Simulation summary

monoclinic CaBiSbO4 (space group Cm, #8), 1:1 superlattice by PBEsol => V/N 16.4 Å3/atom
Ba2CaIn2Sb4 (space group C2/m) by MACE-MPA-0 (machine-learned potential) => V/N 34.7 Å3/atom
Sc2NiRuGa2 (space group Pmma), 1 + 1 superlattice by PBEsol => V/N 15.4 Å3/atom
tetragonal MgCu2SnSe4 (space group P-42m, #111) by r²SCAN => V/N 24.0 Å3/atom
tetragonal FeIr4ZnGa2 (space group P4/mmm, #123) by LDA => V/N 13.1 Å3/atom
tetragonal MgAlY6C2 (space group P4/mmm, #123), 2:2 superlattice by PBEsol => V/N 23.3 Å3/atom
orthorhombic Pd5Sn (space group Cmmm, #65) by r²SCAN => V/N 15.7 Å3/atom
Nb5Ru (space group C2/m) by PBEsol => V/N 16.7 Å3/atom
ZrTaV2GeSi (space group Pm), 2 + 2 superlattice by r²SCAN => V/N 15.7 Å3/atom
tetragonal Ga2Te3 (space group I4_1md, #109) by HSE06 => V/N 36.3 Å3/atom
Fe4Ti2SiGe (space group P4/mmm), 3 + 3 superlattice by r²SCAN => V/N 11.5 Å3/atom
Fe3CoPt2 (space group P2/m) by PET-OMat-S (machine-learned potential) => V/N 13.2 Å3/atom
tetragonal ordered Al0.5Ga0.5Te (space group P4/nmm, #129), 2:2 superlattice by r²SCAN => V/N 25.1 Å3/atom
rhombohedral Ta3Ti3Ge2 (space group R-3, #148), 2:2 superlattice by r²SCAN => V/N 16.5 Å3/atom
Rb2Al2BiAsH2 (space group Pm), 1 + 1 superlattice by PBEsol => V/N 25.6 Å3/atom
orthorhombic BaSrAu3Al4As (space group Pmm2, #25), 1:1 superlattice by PBEsol => V/N 21.5 Å3/atom
CoNi2InSb (space group P-6m2) by PET-OMat-S (machine-learned potential) => V/N 15.7 Å3/atom
orthorhombic HfZrTiAlN (space group Pmma, #51), 2:2 superlattice by HISS => V/N 15.8 Å3/atom
orthorhombic AgAuCu2Co2Sn2 (space group Pmmm, #47), 1:1 superlattice by HSE06 => V/N 14.9 Å3/atom
hexagonal GdH3 (space group P6_3/mmc, #194) by MACE-MPA-0 (machine-learned potential) => V/N 9.9 Å3/atom; vs experiment: GdH3 (P-3c1): volume = 10.13 Å³/atom (diffraction)
trigonal ZrNiAuAl (space group P-3m1, #164) by PET-OMat-S (machine-learned potential) => V/N 16.8 Å3/atom
NbVReMoB4 (space group Amm2), 2 + 2 superlattice by PBEsol => V/N 10.0 Å3/atom
Ag2Zn2InGa (space group Pm) by HSE06 => V/N 18.2 Å3/atom
CdHgOTe (space group I212121), 1 + 1 superlattice by PBEsol => V/N 23.9 Å3/atom
tetragonal TaPdPtNi (space group P4/nmm, #129), 1:1 superlattice by WC => V/N 14.3 Å3/atom
tetragonal V4MnCrAl2 (space group P-4m2, #115), 1:1 superlattice by PBEsol => V/N 12.6 Å3/atom
YLuLa6O2 (space group Pmma), 2 + 2 superlattice by SevenNet-l3i5 (machine-learned potential) => V/N 27.8 Å3/atom
hexagonal SnTe (space group P6_3/mmc, #194) by r²SCAN => V/N 33.0 Å3/atom; vs experiment: SnTe (Fm-3m): volume = 31.11 Å³/atom (diffraction)
orthorhombic TiAg3 (space group Pmmn, #59) by r²SCAN => V/N 16.9 Å3/atom
hexagonal Mg2CrMoN4 (space group P-6m2, #187), 1:1 superlattice by PBEsol => V/N 9.1 Å3/atom
RbO (space group Cmce) by WC => V/N 21.2 Å3/atom
post-perovskite CaSnO3 by PBEsol => V/N 12.1 Å3/atom; vs experiment: CaSnO3 (Pm-3m): volume = 10.97 Å³/atom (diffraction)